Simulation summary

r²SCAN predicts that cubic RhWTa2 (Fm-3m, cubic) has a theoretical band gap of 0.00 eV.

HSE06 gives cubic AlRu2Si (Fm-3m, cubic) (+1% uniaxial strain along [110], other dimensions held) a density of states within about 0.2 eV of the Fermi level of 0.217 states/eV per atom, a mean Fermi velocity of 10.41 10⁵ m/s, an energy relative to the unstrained cell of 1.600 meV/atom and a uniaxial stress, positive in tension of 4.195 GPa.

rVV10 predicts that monoclinic HgCPN (P21/m, monoclinic) has a hole mass (harmonic mean over directions) of 1.071 m_e, a shear modulus (Hill average) of 7.15 GPa, a Young's modulus (Hill average) of 19.12 GPa, a highest zone-centre vibration of the computed cell of 2071 cm⁻¹, a Poisson's ratio (Hill average) of 0.336 and a longitudinal speed of sound in a polycrystal of 2.380 km/s.

SevenNet-l3i5 (machine-learned potential) gives hexagonal AuLaAs (P63/mmc, hexagonal) (remark: doubtful: it relaxed to a cell whose proportions differ from the given one's by over 8%) an elastic constant C44 of 22.03 GPa, a Poisson's ratio (Hill average) of 0.335, a longitudinal speed of sound in a polycrystal of 3.329 km/s, a transverse speed of sound in a polycrystal of 1.657 km/s and an elastic Debye temperature of 191.9 K.

LDA gives orthorhombic magnesium sulphate (MgSO4) (Pmn21, orthorhombic) a theoretical band gap of 5.90 eV.

MACE-MPA-0 (machine-learned potential) gives orthorhombic RhGeO4 (Cmmm, orthorhombic) (-1% uniaxial strain along [010]) a lowest optical phonon at the zone centre (negative if imaginary) of 72.01 cm⁻¹.

Measurements on unstrained FeLaGe3 (I4mm) find a volume of 19.01 Å³/atom (295 K, diffraction). PBEsol gives tetragonal FeLaGe3 (I4mm, tetragonal) (-1.5% biaxial strain in the (001) plane) a volume of 17.9 Å³ per atom.

SevenNet-l3i5 (machine-learned potential) gives orthorhombic Pb2MgS2Se (Immm, orthorhombic) a shear modulus (Hill average) of 19.25 GPa, a Young's modulus (Hill average) of 51.91 GPa, a Poisson's ratio (Hill average) of 0.348, a longitudinal speed of sound in a polycrystal of 3.576 km/s, a transverse speed of sound in a polycrystal of 1.726 km/s and an elastic Debye temperature of 197.8 K.

PBEsol predicts that In8N5P3 (P3m1) has a formation energy of 0.06 eV per atom.

PBEsol predicts that trigonal Zn3Hg4CdTe8 (P3m1, trigonal) has a shear modulus (Hill average) of 15.87 GPa, a Young's modulus (Hill average) of 42.47 GPa, an elastic constant C11 of 63.87 GPa, an elastic constant C12 of 34.46 GPa, an elastic constant C13 of 28.57 GPa and an elastic constant C33 of 83.14 GPa.

PET-MAD-S 1.6 (machine-learned potential) gives tetragonal Cu2AgSiS4 (I-42m, tetragonal) a lowest optical phonon at the zone centre (negative if imaginary) of 57.78 cm⁻¹.

Experimentally, Nb2O5 (C2/m) has a highest zone-centre phonon of 995 cm⁻¹ (N, 298 K). HSE06 predicts that R-Nb2O5 (C2/m) (remark: without LO-TO splitting) has a highest zone-center phonon frequency of 843 cm⁻¹.

EAM (force field) predicts that rhombohedral Fe3Pt (R-3m, rhombohedral) (remark: without LO-TO splitting) has a highest zone-center phonon frequency of 261 cm⁻¹.

Measurements on TaBiBa2O6 (R-3) find a band gap of 3.2 eV (film, 40 nm, optical absorption). BLYP predicts that rhombohedral double perovskite TaBiBa2O6 (+1% biaxial strain in the (10-10) plane) (remark: doubtful: the cells may differ in a second way, such as a distortion that only some of them made, so their differences needn't come from the stated change) has a theoretical band gap of 2.56 eV.

PBEsol predicts that Sr2ZnO3 (Pnma) (remark: without LO-TO splitting) has a highest zone-center phonon frequency of 519 cm⁻¹.

HSE06 predicts that tetragonal ordered BeSe0.25Te0.75 (P-4m2, tetragonal) has a formation energy of -0.58 eV per atom.